{"formula": "In3PAs2", "sg": "P3m1", "xc": "PET-MAD-S 1.6 (machine-learned potential)", "energy of formation [eV per atom]": -0.37}
{"formula": "(110) zinc-blende aluminum nitride surface", "case": "4.6-Å-thick slab", "xc": "PBEsol", "surface energy [J/m²]": 2.51}
{"formula": "HgZnTe2", "sg": "R3m", "case": "(11-20) surface, 4.4 Å film", "xc": "PBE", "calculated smallest direct gap [eV]": 1.957}
{"formula": "HfN", "sg": "P63/mmc", "case": "F substituting for N, under -3% of biaxial strain in the (0001) plane, 1 in 18", "xc": "PBE", "density of states within about 0.4 eV of the Fermi level [states/eV per atom]": 0.312}
{"formula": "(010) CoCuSi2 surface", "sg": "Pmn21, orthorhombic", "case": "15.5-Å-thick slab", "xc": "PBE", "density of states within about 0.2 eV of the Fermi level [states/eV per atom]": 0.407}
{"formula": "Zn2SSe", "sg": "R3m, rhombohedral", "xc": "HSE06@PBE", "calculated band gap [eV]": 2.60}
{"formula": "(11-20) HgZnS2 surface", "sg": "P3m1, trigonal", "case": "5.9-Å-thick slab", "xc": "PBEsol", "calculated smallest direct gap [eV]": 1.835}
{"formula": "BiInSe2Te", "sg": "R3m, rhombohedral", "case": "two-dimensional crystal, 3L", "xc": "PBE+D3(BJ)", "remark": "doubtful", "electron affinity [eV]": 4.83}
{"formula": "(100) YSc2InN4 surface", "sg": "I-4m2, tetragonal", "case": "4.6-Å-thick slab", "xc": "PBEsol", "electron affinity [eV]": 2.65}
{"formula": "Cd2SeS", "sg": "Cm, monoclinic", "xc": "PBEsol", "volume [Å³ per atom]": 26.4}
{"formula": "monoclinic GaAlO3", "sg": "C2/m", "case": "(100) surface, 17.5 Å film", "xc": "PBE", "ionization potential [eV]": 6.87}
{"formula": "(10-11) hcp rhodium surface", "sg": "P63/mmc, hexagonal", "case": "6.2-Å-thick slab", "xc": "PBEsol", "density of states within about 0.2 eV of the Fermi level [states/eV per atom]": 1.765}
{"formula": "(001) B1 silver chloride surface", "case": "8.4-Å-thick slab", "xc": "r2SCAN", "ionization potential [eV]": 5.78, "measured": "AgCl (Fm-3m): ionisation energy = 7.55 eV (UPS)"}
{"formula": "(110) CoCuAs4 surface", "sg": "P-1, triclinic", "case": "11.6-Å-thick slab", "xc": "PW91", "density of states within about 0.2 eV of the Fermi level [states/eV per atom]": 0.533}
{"formula": "ZrTi2N3", "sg": "P-3m1, trigonal", "xc": "PBEsol", "density of states within about 0.4 eV of the Fermi level [states/eV per atom]": 0.369}
{"formula": "LaPt2Si2", "sg": "I4/mmm", "case": "neutral Si interstitial, 25-atom cell", "xc": "PBEsol", "density of states within about 0.4 eV of the Fermi level [states/eV per atom]": 0.543}
{"formula": "InGa2AsSb2", "sg": "P3m1, trigonal", "case": "neutral arsenic-on-indium antisite, 24-atom supercell", "xc": "LDA", "density of states within about 0.4 eV of the Fermi level [states/eV per atom]": 0.162}
{"formula": "RuNiGe2", "sg": "P4/mmm, tetragonal", "xc": "PBE", "energy of formation [eV per atom]": -0.11}
{"formula": "YScF6", "sg": "Fm-3m, cubic", "case": "titanium atom occupying an yttrium lattice site, 1 in every 4 substituted", "xc": "r2SCAN", "substitution energy [eV]": 3.41}
{"formula": "Ga4Al2As5Sb", "sg": "Pm", "case": "Te substituting for Sb, 1 in 4", "xc": "PET-MAD-S 1.6 (machine-learned potential)", "substitution energy [eV]": -0.58}
{"formula": "ScInSiGeO7", "sg": "P1, triclinic", "xc": "RPBE", "remark": "doubtful: it includes the strain energy of another functional's geometry", "energy of mixing from ScInGe2O7 and ScInSi2O7 in the C2 structure [meV/atom]": 5.766}
{"formula": "MgZnO2", "sg": "Amm2, orthorhombic", "case": "aluminum atom occupying a zinc lattice site (site 3 of 3), 1 in every 6 substituted", "xc": "PBEsol", "substitution energy [eV]": -1.60}
{"formula": "SnGeS2", "sg": "P21/m", "case": "sheet, 1 layer", "xc": "rev-vdW-DF2", "electron affinity [eV]": 4.00}
{"formula": "TaMoCN", "sg": "R3m, rhombohedral", "case": "fluorine atom occupying a carbon lattice site, 1 in every 7 substituted", "xc": "PET-MAD-S 1.6 (machine-learned potential)", "substitution energy [eV]": -1.10}
{"formula": "Ru5Rh2", "sg": "C2/m, monoclinic", "case": "iridium atom occupying a rhodium lattice site, 1 in every 10 substituted", "xc": "r2SCAN", "lattice constant a [Å]": 8.882, "lattice constant b [Å]": 2.677, "lattice constant c [Å]": 8.050, "mean distance from the doped site to its 12 nearest neighbours [Å]": 2.688, "change in volume per atom [%]": 0.100}
{"formula": "Au6Cu", "sg": "R-3m, rhombohedral", "xc": "EAM (force field)", "bulk modulus [GPa]": 178}
{"formula": "byströmite (magnesium antimonate)", "xc": "r2SCAN+D3(BJ)", "volume [Å³ per atom]": 11.1, "measured": "volume = 10.97 Å³/atom (diffraction)"}
{"formula": "Zr2N", "sg": "P42/mnm", "case": "Hf substituting for Zr, 1 in 16", "xc": "r2SCAN", "lattice constant a [Å]": 5.409, "lattice constant c [Å]": 3.301, "mean distance from the doped site to its 3 nearest neighbours [Å]": 2.232, "change in volume per atom [%]": -0.352}
{"formula": "Na2LiN3O6", "sg": "Imm2, orthorhombic", "xc": "PBE", "mean electron mass [electron masses]": 4.44}
{"formula": "MgLaAuAl", "sg": "F-43m", "case": "(110) surface, 7.6 Å film", "xc": "optB88-vdW", "remark": "doubtful: it includes the strain energy of another functional's geometry", "surface energy [J/m²]": 0.92}
{"formula": "NbSi3C4", "sg": "P3m1, trigonal", "case": "nitrogen atom occupying a carbon lattice site (site 2 of 4), 1 in every 16 substituted", "xc": "LAK", "density of states within about 0.4 eV of the Fermi level [states/eV per atom]": 0.181}
{"formula": "Hf2ZrTi3NiAl2", "sg": "Pm, monoclinic", "xc": "PBEsol", "mean distance from Hf to its 2 nearest neighbours [Å]": 2.698, "mean distance from Zr to its 2 nearest neighbours [Å]": 2.562}